Calculated properties

Formula; Symmetry; Case; Theory; Volume [A^3/atom]; measured
InGa3Al4As8; C2, #5; pressure: 4.5 GPa; PBEsol; 22.3; -
HfRhIn5; P4/mmm, #123; -; PBEsol; 21.1; -
Zr2Ti3Ge4; P2_1/c, #14; +2.4% (001) biaxial strain; r2SCAN; 17.7; -
Pt6ZnSb; P4/mmm, #123; -2.4% (001) biaxial strain; PBEsol; 15.1; -
Fe3Co2Pt6Ni; Amm2, #38; -; PET-OMat-S (machine-learned potential); 13.1; -
germanium disulphide; I-42d, #122; +2% (100) biaxial strain; HSE06; 25.4; unstrained GeS2 (I-42d): volume = 22.88 Å³/atom (diffraction)
MoTi2SSe5; P3m1, #156; -; r2SCAN+rVV10; 21.0; -
Nb4W2CoCu; R-3m; -; MACE-MPA-0 (machine-learned potential); 16.0; -
orthorhombic lanthanum copper oxide; -; -1.5% uniaxial deformation along [010]; r2SCAN; 13.6; unstrained La2CuO4 (Cmce): volume = 13.63 Å³/atom (diffraction)
RuCo3Ni; R3m, #160; -; PET-OMat-S (machine-learned potential); 11.6; -
InGa2Al3As6; P3m1, #156; -0.8% uniaxial deformation along [11-20]; r2SCAN; 23.6; -
WMoRuCu; Pmm2, #25; -; PBEsol; 14.0; -
C1b MnPtSn; -; -; HSE06; 20.3; volume = 20.47 Å³/atom (diffraction)
Mn2FeCoP4; I-4, #82; -; PBEsol; 15.3; -
In4Al2Sb3As3; P-4m2, #115; -1.2% (001) biaxial strain; r2SCAN; 29.4; -
ErAgTe2; P-42_1m, #113; pressure: 2 GPa; HSE06; 28.3; -
NiCoSn4; I422, #97; -; optB86b-vdW; 18.5; -
Pt2Ni3Pb4; P3m1, #156; pressure: 6 GPa; PBEsol; 17.8; -
Mg6Te5Se; C2/m; -3.6% uniaxial strain along [010]; r2SCAN; 24.8; -
WO3; Pbcn; at 12 GPa; HSE06; 11.8; WO3 (P21/c) at ambient pressure: volume = 13.24 Å³/atom (diffraction)
YFe2GeP; I4mm, #107; +1.2% uniaxial deformation along [110]; PBEsol; 14.5; -
Rb2TiBr4I2; C2/m, #12; -; PBEsol; 34.3; -
CTe2; Pbcn; -; PBEsol+D3; 29.6; -
HgIn4As4Se; R3m, #160; -; PBEsol; 28.4; -
Al2GeSe; I-42d, #122; -0.8% (001) biaxial strain; MS1; 23.7; -
rhombohedral perovskite lanthanum aluminium oxide; -; +2% (10-10) biaxial strain; PET-OMat-S (machine-learned potential); 11.4; unstrained LaAlO3 (R-3c): volume = 11.05 Å³/atom (diffraction)
AuIn3As2Se2; P-4m2; -; SG4; 27.6; -
Hg2SeTe; C2, #5; -; Stillinger-Weber (force field); 30.8; -
YNaO2; P6_3/mmc, #194; -; PBEsol; 16.7; YNaO2 (C2/c): volume = 13.62 Å³/atom (diffraction)
Ag2HgSiSe3Te; Cm, #8; +0.75% (010) biaxial strain; r2SCAN; 27.3; -
Zr5Se4; I4/m, #87; -2% uniaxial deformation along [110]; PBEsol; 21.3; -
LaPdZn; Pnma; -2% uniaxial strain along [001]; PBEsol; 20.7; -